1. W2RuCo5 (Amm2), -3% uniaxial strain along [010]: r²SCAN atomic volume 11.6 A^3/atom
2. Ca4Zr3O10 (I4/mmm), pressurized to 4 GPa: HSE06 atomic volume 13.7 A^3/atom
3. Pd3Co2In2 (C2/m), (100) in-plane biaxial strain of +3%: PBEsol atomic volume 15.1 A^3/atom
4. Mg2Ga2S5 (P-3m1), (0001) in-plane biaxial strain of -2%: r²SCAN+D3(BJ) atomic volume 19.1 A^3/atom
5. TlFeSi3O8 (P-1): PBE+U atomic volume 15.7 A^3/atom
6. Au3Sn4 (R-3m): optB88-vdW atomic volume 25.1 A^3/atom
7. Cr3Pt7 (C2/m): MACE-MPA-0 (machine-learned potential) atomic volume 15.0 A^3/atom
8. orthorhombic zinc germanium nitride: r²SCAN atomic volume 11.4 A^3/atom [observed: volume 11.40 Å³/atom (diffraction)]
9. HfZr2Pt4Bi4 (Fmm2): r²SCAN atomic volume 24.6 A^3/atom
10. Sc2HfZr3Zn6 (I4mm), +1% biaxial strain in the (001) plane: PBEsol atomic volume 17.8 A^3/atom
11. TiCoPtZn (F-43m): PBEsol (remark: not the ground state) atomic volume 13.4 A^3/atom
12. CuBGeS4 (I-4): PET-MAD-S 1.6 (machine-learned potential) atomic volume 18.0 A^3/atom
13. Fe3Ni5 (R-3m), +1.6% biaxial strain in the (0001) plane: MEAM (force field) atomic volume 11.6 A^3/atom
14. CdZn4S3Te2 (Imm2): r²SCAN atomic volume 24.0 A^3/atom
15. MgSnBi2 (P4/mmm): PET-OMat-S (machine-learned potential) atomic volume 28.6 A^3/atom
16. Cu4Al (I4/m): PBEsol atomic volume 11.9 A^3/atom
17. AgCd2InS4 (Cm): PBEsol+D3(BJ) atomic volume 23.5 A^3/atom
18. Sc2IrAgAl4 (Amm2), (010) in-plane biaxial strain of -1.5%: r²SCAN atomic volume 17.2 A^3/atom
19. GaB2NAs2 (P3m1): r²SCAN atomic volume 13.1 A^3/atom
20. KNa4Cl5 (Immm): mBEEF atomic volume 24.0 A^3/atom
21. Zr3NiLiCuAl3 (P-62c), pressurized to 12 GPa: PBEsol atomic volume 14.9 A^3/atom
22. GaBN2 (P-4m2): MACE-MPA-0 (machine-learned potential) atomic volume 8.5 A^3/atom
23. Sr2Pd3CuBi4 (P-4m2), uniaxial [100] strain of -0.8%: PBEsol atomic volume 24.7 A^3/atom
24. IrCr2SbO8 (Cmmm): r²SCAN (remark: doubtful) atomic volume 10.5 A^3/atom